Calculated properties

According to GGA-PBEsol, dichromium pentafluoride (#15) has a calculated energy gap of 0.21 eV.

In the lab, NiSi (Pnma) shows a band gap of 0 eV (a metal, no gap). At the DFT-LDA level, ε-FeSi-type nickel monosilicide shows a calculated energy gap of 0.00 eV.

Measurements on unstrained CaF2 (Fm-3m) find a band gap of 12.1 eV. At the GGA-PBE level, fluorite calcium difluoride (+1% biaxial strain in the (001) plane) shows a calculated energy gap of 6.96 eV.

At the revPBE level, ordered Si0.625Ge0.375 (#215) shows a calculated energy gap of 0.61 eV.

At the r2SCAN+rVV10 level, K2AgTiF6 (Fm-3m) shows a calculated energy gap of 0.00 eV.

Experimentally, ZnSnO3 (R3c) has a band gap of 3.4 eV. At the DFT-LDA level, zinc tin trioxide (#161) shows a calculated energy gap of 0.98 eV.

At the GGA-PBEsol level, GaAl4BN6 (#156) shows a calculated energy gap of 3.50 eV.

At the HSE06@PBE level, In3AlP2As2 (#25) (+3% biaxial strain in the (001) plane) shows a calculated energy gap of 0.87 eV.

When CdSe (phase not stated) is measured, the band gap is 1.74 eV (bulk material). At the DFT-LDA level, cadmium(II) selenide (#194) shows a calculated energy gap of 0.00 eV.

At the GGA-PBEsol level, Al4As3N (#215) shows a calculated energy gap of 0.00 eV.

According to GGA-PBEsol, cobalt(II) carbonate (#167) has a calculated energy gap of 0.23 eV.

According to PBE+D3(BJ), LiAgN2O4 (#8) has a calculated energy gap of 1.39 eV.

Measurements on Ga0.75Al0.25N (alloy, amorphous) find an optical gap of 4.1 eV (film, from transmission cutoff near 300 nm, UV-visible transmission). At the HSE06@PBE level, ordered Ga0.75Al0.25N (#8) (-1% biaxial strain in the (001) plane) shows a calculated energy gap of 3.56 eV.

At the rev-vdW-DF2 level, ordered WS0.5Se1.5 (#156) (+0.5% uniaxial strain along [1-100]) shows a calculated energy gap of 0.77 eV.

According to HSE06@PBE, a 2D sheet of BiInTe3 has a calculated energy gap of 0.75 eV.

According to HSE, Pb2SnTiO6 (#25) (+4.5% shear strain between [100] and [001]) has a calculated energy gap of 3.10 eV.

In experiments on unstrained WO3 (P21/c), the band gap is 2.75 eV. At the HSE06@PBE level, cubic tungstic oxide (-4.5% uniaxial strain along [001]) shows a calculated energy gap of 2.08 eV.

At the GGA-PBEsol level, a 2D sheet of MnFeP2Se6 (on the lattice of MnFeP2S6) shows a calculated energy gap of 0.48 eV.

According to DFT-LDA, K2InGaSe4 (#121) has a calculated energy gap of 1.83 eV.

According to WC, La2RuFeSi2 (#115) has a calculated energy gap of 0.00 eV.

Measurements on Ga2AlN3 (alloy, P63mc) find a band gap of 4.09 eV (film, photoluminescence peak). According to HSE06@PBE, Ga2AlN3 (#44) has a calculated energy gap of 3.81 eV.

At the HSE06@PBE level, BaCaHf2O6 (P4/mmm) shows a calculated energy gap of 5.45 eV.

When unstrained SnO2 (tetragonal, P42/mnm) is measured, the band gap is 3.6 eV. At the PBE0@PBE level, rutile stannic oxide (#136) (+3% uniaxial strain along [001]) shows a calculated energy gap of 3.26 eV.

At the GGA-PBEsol level, In6As5Sb (#156) shows a calculated energy gap of 0.00 eV.